Formula, Symmetry, Theory, Cell volume per atom [A^3/atom], experimental value
Ca6Rh2In, #71, DFT-r2SCAN, 28.2, -
Ba4Ga(CN2)N3, P21/c, DFT-r2SCAN, 19.7, -
LaCu6Al5, Fddd, DFT-r2SCAN, 14.8, -
Cs4K2CuSi2O8, #136, r2SCAN+U, 19.7, volume 19.41 Å³/atom (diffraction)
Ba2Cu2Al3, #12, DFT-r2SCAN, 23.4, -
Tl3USb3S8, #166, r2SCAN+rVV10, 27.2, -
BaTe2, #15, r2SCAN+rVV10, 40.4, -
Ce3PdS6, #36, DFT-r2SCAN, 23.2, -
BaAu5In2, Pnma, DFT-r2SCAN, 22.9, -
ScCrMnC2, #12, DFT-r2SCAN, 11.3, -
LiCd3PS6, #9, DFT-r2SCAN, 22.6, -
Cu5S2Cl2, #12, DFT-r2SCAN, 17.1, -
NbWMo2, #71, DFT-r2SCAN, 16.2, -
Mg3RhSn3, #194, DFT-r2SCAN, 21.4, -
C7H6N6O2, #2, r2SCAN+rVV10, 9.9, "volume 10.58 Å³/atom (295 K, diffraction)"
CdZnSn2Sb4, I-4, r2SCAN+rVV10, 32.7, -
CaZrGeO5, #15, DFT-r2SCAN, 13.4, -
NaCeClF4, #12, DFT-r2SCAN, 18.1, -
Ca3Cu2V3O12, #142, r2SCAN+U, 12.0, -
La3Sn7, #65, DFT-r2SCAN, 28.9, "volume 28.15 Å³/atom (293 K, diffraction)"
C30H28N4, P-1, r2SCAN+rVV10, 9.1, -
C8H19ClGaN, #2, r2SCAN+rVV10, 8.7, -
MgPt5Sb, P4/mmm, DFT-r2SCAN, 16.9, -
TlPm(SeO4)2, #12, DFT-r2SCAN, 18.8, -
Sc3Zn2Ga, #164, DFT-r2SCAN, 18.5, -
PuPt2In7, #139, DFT-r2SCAN, 23.6, -
Ni5RhGa2, #55, DFT-r2SCAN, 11.6, -
ScPdAs, Pnma, DFT-r2SCAN, 17.1, -
Cs3SmP2S8, #14, r2SCAN+rVV10, 28.4, -
Na3CeSm2S6, #12, DFT-r2SCAN, 24.1, -
Ca2RhIr3Ge4, P-4m2, DFT-r2SCAN, 17.9, -
Na2Ca3Br6Cl2, R-3m, r2SCAN+rVV10, 31.6, -